Computed values

Crystal  Symmetry  Case  Method  Remark  Result  observed
NiPSe3  C2/m, no. 12  -  rVV10  not the ground state  volume 22.0 Å³ per atom  -
Pt2Si  P4/nmm  -  hybrid DFT (HSE06)  -  density of states within about 0.2 eV of the Fermi level 0.120 states/eV per atom  -
F  P63/m, no. 176  -  rVV10  -  lowest optical phonon at the zone centre (negative if imaginary) -54.68 cm⁻¹  -
Pb3CdS2Se2  R3m  -  DFT-LDA  -  hole mass (harmonic mean over directions) 0.187 m_e  -
Rb2LiBi  Cmcm, no. 63  +2% biaxial strain in the (001) plane, other dimensions held  hybrid DFT (HSE06)  without LO-TO splitting  highest zone-center phonon frequency 395 cm⁻¹  -
Ta2Ru  P-3m1, no. 164  -  DFT (r2SCAN)  -  resistivity times mean free path, ρλ (along c) 13.14 10⁻¹⁶ Ω m²  -
InGa2AlP4  P-42m  -  hybrid DFT (HSE06)  -  volume 21.7 Å³ per atom  -
Li2CdGeSe2Te2  Fmm2, no. 42  +1% biaxial strain in the (010) plane  PET-OMat-S+D3(BJ) (machine-learned potential)  without LO-TO splitting  highest zone-center phonon frequency 400 cm⁻¹  -
tetragonal YC2  I4/mmm, no. 139  -  DFT-LDA  -  formation energy -0.22 eV per atom  formation enthalpy -91 kJ/mol (Knudsen effusion mass spectrometry at 2270-2550 K)
Pd7Al  Fm-3m  -  hybrid DFT (HSE06)  -  density of states within about 0.2 eV of the Fermi level 0.904 states/eV per atom  -
LaMoN3  Pmc21, no. 26  -  hybrid DFT (HSE06)  -  volume 13.7 Å³ per atom  -
orthorhombic SnS  Pnma, no. 62  -2.25% uniaxial strain along [010], other dimensions held  DFT (r2SCAN)  -  theoretical band gap 0.92 eV  unstrained SnS (orthorhombic (GeS-type, Pnma)): band gap 1.09 eV (single crystal, 300 K, optical absorption)